PBEsol predicts that Fe2CoCu intermetallic (P4/mmm) has a magnetic moment per atom of 1.7 Bohr magnetons per atom. MACE-MPA-0 (machine-learned potential) predicts that lithium hexafluoromanganate(IV) (P-3m1) (biaxially strained by -2% in the (0001) plane) has an average volume per atom of 11 Å³ per atom. In experiments on unstrained Li2MnF6 (P-3m1), the volume is 10.44 Å³/atom (diffraction). LDA predicts that FePtPd6 intermetallic (P4/mmm) has a density of electronic states g(E) within roughly 0.2 eV on either side of the Fermi level of 1.226 states/eV per atom, a spin polarization around the Fermi energy of -16.91 % and a maximum spin magnetic moment on a single atom of 3.157 μ_B. PBE predicts that ordered InGa0.5Al0.5S3 (P-6m2) has a calculated bandgap energy of 0.4 eV.